Simulation summary

According to HSE06, MgZnSi (F-43m, cubic) (in the unit cell of MgZnGa) (remark: without LO-TO splitting) has a top zone-centre optical mode of 222 cm⁻¹. At the r2SCAN level, Mg3Se2Te (Imm2, orthorhombic) (remark: without LO-TO splitting) shows a top zone-centre optical mode of 294 cm⁻¹. At the optB88-vdW level, ordered PdIn0.5Al0.5 (P4/mmm, tetragonal) (remark: without LO-TO splitting) shows a top zone-centre optical mode of 258 cm⁻¹. At the PET-OMAD-S (machine-learned potential) level, scheelite-type lutetium vanadate (remark: without LO-TO splitting) shows a top zone-centre optical mode of 779 cm⁻¹. In the lab, LuVO4 (I41/a) shows a highest zone-centre phonon of 830 cm⁻¹ (Raman). According to r2SCAN+D4, KNa2ZnH5 (Immm) (remark: without LO-TO splitting) has a top zone-centre optical mode of 1283 cm⁻¹. At the PBEsol level, orthorhombic VIr (-1.2% [010] uniaxial strain) (remark: without LO-TO splitting) shows a top zone-centre optical mode of 330 cm⁻¹. According to PBEsol, SrCo2Si2 (I4/mmm, tetragonal) (in the unit cell of SrCo2Ge2) (remark: without LO-TO splitting) has a top zone-centre optical mode of 375 cm⁻¹. At the HSE06+D3 level, Mo2WSe6 (Cm, monoclinic) (pressurized to 0.5 GPa) (remark: without LO-TO splitting) shows a top zone-centre optical mode of 363 cm⁻¹.